Calculated properties

Q: What does rev-vdW-DF2 give for cubic Ge1 Pb1 (#216) (remark: without LO-TO splitting)?
A: The highest Γ-point phonon frequency is 169 1/cm.

Q: What does PET-OMAD-S (machine-learned potential) give for In2AlNAs2 (Cm) (remark: without LO-TO splitting)?
A: The highest Γ-point phonon frequency is 668 1/cm.

Task: estimate the PET-MAD-S 1.6 (machine-learned potential) result for YScN2 (P4/mmm) (remark: without LO-TO splitting).
Answer: highest Γ-point phonon frequency 515 1/cm

When unstrained As1 B1 (zinc blende, F-43m) is measured, the highest zone-centre phonon is 697.7 cm⁻¹ (single crystal, Raman spectroscopy).
Q: What does LDA give for hexagonal As1 B1 (#194) (-0.5% equibiaxial strain in (0001)) (remark: without LO-TO splitting)?
A: The highest Γ-point phonon frequency is 864 1/cm.

As measured, CdS (F-43m) has a highest zone-centre phonon of 246 cm⁻¹ (film, 4.1 nm, 100 K, in situ resonant Raman).
Q: What does r²SCAN give for wurtzite CdS (remark: without LO-TO splitting)?
A: The highest Γ-point phonon frequency is 297 1/cm.

Q: What does PBE+D3(BJ) give for HfPtS4 (P2/m) (-3% uniaxial strain along [001]) (remark: without LO-TO splitting)?
A: The highest Γ-point phonon frequency is 353 1/cm.

Task: estimate the PET-OMAD-S+D3(BJ) (machine-learned potential) result for trigonal Hf1 S1 Se1 (#156) (ε = +2% along [11-20], all other strain components zero) (remark: without LO-TO splitting).
Answer: highest Γ-point phonon frequency 301 1/cm

Task: estimate the SevenNet-0 (machine-learned potential) result for TaNb5As2P4 (Imm2) (remark: without LO-TO splitting).
Answer: highest Γ-point phonon frequency 330 1/cm